Ga<sub>3</sub>BN<sub>4</sub> in P-43m, #215 by mBEEF => average volume per atom 9.8 Å^3/atom
Cs<sub>2</sub>LiAlCl<sub>6</sub> in Fm-3m, #225 by HSE => average volume per atom 26.1 Å^3/atom
TaHfMo<sub>2</sub>P<sub>4</sub> in Pmm2, #25 by PET-OMAD-S (machine-learned potential) => bulk modulus B 191 GPa
Ta<sub>3</sub>MoAs<sub>4</sub> in C2, #5 by PET-OMAD-S (machine-learned potential) => average volume per atom 16.8 Å^3/atom
ordered Al<sub>0.5</sub>Ga<sub>0.5</sub>VO<sub>4</sub> in Cm, #8 by GGA-PBEsol => transverse sound velocity v<sub>t</sub> of the polycrystalline aggregate 4.163 km s⁻¹, θ<sub>D</sub> from the mean sound velocity 623.8 K
Ag<sub>2</sub>SnSb in Fm-3m, #225 by MS-PBEl => E<sub>f</sub> 0.10 eV per atom
B-Ta<sub>2</sub>O<sub>5</sub>, -1.5% (001) biaxial strain, out-of-plane dimension fixed by r2SCAN+SOC => strain-induced change in total energy 6.470 meV/atom, half-trace of the in-plane stress tensor (compression negative) -5.940 GPa
ScNbMoGa in P4mm, +0.5% biaxial strain in the (110) plane by HSE => calculated bandgap 0.00 eV
LiSrZnF<sub>6</sub> in P312, #149, (0001)-plane biaxial strain: +1.5% by HISS => calculated bandgap 0.00 eV
MgLi<sub>2</sub>SnTe<sub>4</sub> in I-4, #82 by WC (remark: without LO-TO splitting) => highest optical phonon frequency at Γ 344 cm⁻¹
KCaSb in P4/nmm, #129 by PET-OMat-S (machine-learned potential) => bulk modulus B 19 GPa
ordered In<sub>0.5</sub>Al<sub>1.5</sub>PBi in Cmm2, #35 by GGA-PBEsol => bulk modulus B 57 GPa
ordered CdSe<sub>0.5</sub>S<sub>0.5</sub> in P3m1, #156, superlattice, 1/1 stacking by r²SCAN => lattice thermal conductivity (κ<sub>xx</sub> + κ<sub>yy</sub> + κ<sub>zz</sub>)/3 at room temperature 8.901 W/m·K, lattice thermal conductivity κ<sub>L</sub> along c at room temperature 8.576 W/m·K, isotropic average of the lattice thermal conductivity tensor at room temperature in the absence of isotopic disorder 9.202 W/m·K
MnRh2Ga in Fm-3m by GGA-PBEsol (remark: without LO-TO splitting) => highest optical phonon frequency at Γ 241 cm⁻¹
In<sub>4</sub>Al<sub>2</sub>PN<sub>5</sub> in P3m1, #156 by r²SCAN (remark: without LO-TO splitting) => highest optical phonon frequency at Γ 728 cm⁻¹
GaAlInBP<sub>4</sub> in Pm, #6 by DFT-LDA => mixing energy relative to GaAl<sub>2</sub>BP<sub>4</sub> and GaIn<sub>2</sub>BP<sub>4</sub> in the Pm structure -8.044 meV/atom
ordered Ta<sub>0.5</sub>Nb<sub>0.5</sub>BiO<sub>5</sub> in Amm2, #38 by HISS => calculated E<sub>g</sub> (direct) 4.201 eV, G<sub>VRH</sub> 24.75 GPa, VRH-averaged elastic modulus E 67.20 GPa, Poisson's ratio ν<sub>H</sub> in the Hill approximation 0.358, longitudinal wave velocity of the polycrystalline aggregate 4.432 km s⁻¹, transverse sound velocity v<sub>t</sub> of the polycrystalline aggregate 2.086 km s⁻¹
YScCuNi in F-43m, #216 by GGA-PBEsol => DOS within ~0.2 eV of E<sub>F</sub> 0.727 states/eV per atom, average Fermi velocity 4.577 10⁵ m/s, G<sub>VRH</sub> 30.33 GPa, VRH-averaged elastic modulus E 82.28 GPa, elastic stiffness constant C<sub>11</sub> 144.2 GPa, elastic stiffness constant C<sub>12</sub> 71.28 GPa
HfO<sub>2</sub> in Pca2<sub>1</sub>, #29 by MN12-SX => calculated E<sub>g</sub> (direct) 6.473 eV; vs expt.: HfO2 (monoclinic, P21/c): smallest direct gap = 5.61 eV (powder, 300 K, diffuse reflectance)
BeCdGe<sub>2</sub>P<sub>4</sub> in I-4, #82 by PBEsol+D3 => calculated E<sub>g</sub> (direct) 1.179 eV
SrMgO2 in P3121 by r2SCAN+D3(BJ)-ATM => frequency of the lowest Γ-point optical mode (negative values denote imaginary frequencies) 63.89 cm⁻¹, relative permittivity ε<sub>r</sub> (electronic contribution, averaged over directions) 3.130, long-wavelength refractive index n<sub>∞</sub> averaged over polarisation directions 1.769, birefringence n<sub>∥</sub> − n<sub>⊥</sub> relative to the optic axis 0.009
ordered Sc<sub>0.5</sub>In<sub>0.5</sub>N in R-3m, #166, (0001)-plane biaxial strain: +0.8% by mTASK => calculated E<sub>g</sub> (direct) 3.398 eV
WRuSiGe<sub>3</sub> in Cm, #8 by GGA-PBEsol => longitudinal wave velocity of the polycrystalline aggregate 5.631 km s⁻¹, transverse sound velocity v<sub>t</sub> of the polycrystalline aggregate 3.205 km s⁻¹, θ<sub>D</sub> from the mean sound velocity 436.4 K
Sr<sub>3</sub>Ca<sub>3</sub>Pt<sub>3</sub>Ag<sub>2</sub>Au in C2, #5, +2.4% (100) biaxial strain, out-of-plane dimension fixed by N12 => DOS within ~0.4 eV of E<sub>F</sub> 0.428 states/eV per atom, strain-induced change in total energy 9.425 meV/atom, half-trace of the in-plane stress tensor (compression negative) 2.403 GPa
Ca<sub>2</sub>PdCuP<sub>2</sub> in P-6m2, #187 by MACE-MPA-0 (machine-learned potential) => frequency of the lowest Γ-point optical mode (negative values denote imaginary frequencies) 76.62 cm⁻¹
C11b Ti<sub>2</sub>Pd, (100)-plane biaxial strain: -1.5% by MS-B86bl => DOS within ~0.2 eV of E<sub>F</sub> 0.589 states/eV per atom, average Fermi velocity 4.388 10⁵ m/s, strain-induced change in total energy 5.770 meV/atom, half-trace of the in-plane stress tensor (compression negative) -3.544 GPa
KLiO in P4/nmm, #129 by TPSS (remark: doubtful) => direction-averaged hole mass m<sub>h</sub> (harmonic mean) 2.065 m_e
Ti<sub>3</sub>Mo<sub>5</sub> in Cmmm, #65 by GGA-PBEsol => bulk modulus B 209 GPa
MgSnF6 in Fm-3m, at 4 GPa by GGA-PBEsol => frequency of the lowest Γ-point optical mode (negative values denote imaginary frequencies) -84.42 cm⁻¹, relative permittivity ε<sub>r</sub> (electronic contribution, averaged over directions) 1.977, long-wavelength refractive index n<sub>∞</sub> averaged over polarisation directions 1.406, birefringence n<sub>∥</sub> − n<sub>⊥</sub> relative to the optic axis 0.000
InBN<sub>2</sub> in P-4m2, #115 by WC => m<sub>e</sub>* 0.15 m_e
V<sub>2</sub>Co<sub>3</sub>Ni in Cmmm, #65 by PET-OMat-S (machine-learned potential) => average volume per atom 11.2 Å^3/atom
PoCl in C2/m, #12 by r2SCAN+D3(BJ) => calculated bandgap 0.67 eV